- Bi2VAsO8 (I-4), +0.8% biaxial strain in the (110) plane: GGA-PBE (remark: doubtful) electron band mass 2.35 m₀
- WTa3SeTe7 (Pm): optB88-vdW volume 27.2 Å³ per atom
- PbSi5Ge6 (P3m1): MS2 (remark: doubtful) average DOS within approximately ±0.4 eV of the Fermi level 0.112 states/eV per atom
- perovskite barium tin oxide: WC E_f -2.33 eV/atom
- InGaAlSb3 (P3m1), -1.2% biaxial strain in the (0001) plane: PET-OMat-S+D3(BJ) (machine-learned potential) volume 30.4 Å³ per atom
- wurtzite MgTe (P63mc), +1% biaxial strain in the (0001) plane: revPBE harmonic mean of the directional hole effective masses 0.418 m₀, elastic strain energy 1.224 meV per atom, average of the two in-plane principal stresses (tension taken as positive) 0.541 GPa
- VSeO4 (P21/c): PBE+U E_f -1.83 eV/atom
- HfZrTi2N4 (Pmmm), +0.8% biaxial strain in the (010) plane: MACE-MPA-0 (machine-learned potential) lowest optical phonon frequency at Γ (imaginary shown as negative) 64.84 cm⁻¹
- Cr2Pt2SnSb (R3m): GGA-PBEsol (remark: not the ground state) magnetic moment per atom 0.95 μ_B/atom
- Sr2HfSnO6 (I4/m): DFT-LDA lattice constant a 5.638 angstrom, c 8.158 angstrom, D_calc 7.280 g/cm³, average nearest-neighbor distance 2.143 angstrom, minimum first-shell distance around O 2.037 angstrom, first-shell O bond distance (max.) 2.047 angstrom
- RuIrO4 (Cmmm), -1.6% biaxial strain in the (010) plane: r2SCAN meta-GGA computed E_gap 0.00 eV
- copper(II) telluride (CuTe), nanosheet: PET-OMat-S (machine-learned potential) lowest optical phonon frequency at Γ (imaginary shown as negative) 62.48 cm⁻¹
- Cr6Mn16Ge6Si (Fm-3m): GGA-PBE magnetic moment per atom 0.46 μ_B/atom
- BTO (BaTiO3) (Amm2), +1.5% biaxial strain in the (001) plane: DFT-LDA computed E_gap 2.30 eV [expt.: unstrained BaTiO3 (P4mm): band gap 3.1 eV (bulk)]
- awaruite (Ni3Fe): GGA-PBE incompressibility 197 GPa
- BaCd3O4 (Pm-3m): WC average DOS within approximately ±0.2 eV of the Fermi level 0.147 states/eV per atom
- cubic perovskite BZO, +2% biaxial strain in the (110) plane, other dimensions held: GGA-PBEsol mean clamped-ion dielectric constant 4.951, static refractive index n(0) averaged over directions 2.225 [expt.: unstrained BaZrO3 (Pm-3m): electronic permittivity 4]
- WMoTe4 (P-6m2), at 4.5 GPa: r²SCAN+rVV10 computed E_gap 0.66 eV
- Fe3Co2Mn (Cmmm): MACE-MPA-0 (machine-learned potential) G_Hill 85.59 GPa, Young's modulus E in the Hill approximation 218.6 GPa, VRH Poisson's ratio 0.277, vL (polycrystal) 5.824 km s⁻¹, polycrystalline shear wave velocity 3.233 km s⁻¹, Debye temperature from elastic constants 474.9 K
- Ta2Al3C4 (P63/mmc), +2% biaxial strain in the (11-20) plane: GGA-PBEsol average DOS within approximately ±0.4 eV of the Fermi level 0.148 states/eV per atom, elastic strain energy 11.28 meV per atom, average of the two in-plane principal stresses (tension taken as positive) 8.086 GPa
- Zn4TeSe3 (P-43m): r2SCAN meta-GGA harmonic mean of the directional hole effective masses 0.258 m₀
- TaSi3C2Ge2 (P3m1): WC (remark: doubtful: it includes the strain energy of another functional's geometry) E_f 0.18 eV/atom
- TiNbGe2 (Cmmm), at 2.5 GPa: MACE-MPA-0 (machine-learned potential) volume 16.3 Å³ per atom
- BaPbSn2O6 (P4/mmm): r2SCAN meta-GGA electron band mass 0.25 m₀
- W2Mo2S3Te5 (Pm), -0.75% uniaxial strain along [100]: PBE+D3(BJ) computed E_gap 0.65 eV
- rutile titania, +1.5% uniaxial strain along [001], other dimensions held: WC computed lowest direct band-gap energy E_dir 1.753 eV [expt.: unstrained TiO2 (rutile, P42/mnm): smallest direct gap 3.2 eV]
- LiBaGaF6 (P-31m): GGA-PBE ΔE relative to the P-31c configuration 307.3 meV per atom
- TaWCrC (P-3m1), P-3m1 order with 17% unlike pairs: rSCAN (remark: doubtful: it includes the strain energy of another functional's geometry) ΔE relative to the P-3m1 ordered structure (0% unlike pairs) -4.905 meV per atom
- Hg2In2O5, sheet: GGA-PBEsol electron affinity χ 7.38 eV
- Li2NCl (P-6m2): PET-MAD-S 1.6 (machine-learned potential) volume 12.9 Å³ per atom
- WTi3O8 (C2/m), +2% biaxial strain in the (001) plane, other dimensions held: PET-OMat-S (machine-learned potential) elastic strain energy 12.98 meV per atom, average of the two in-plane principal stresses (tension taken as positive) 9.007 GPa
- β-Si3N4 (P63/m): PBE+D3(BJ) mean clamped-ion dielectric constant 4.250 [expt.: electronic permittivity 4]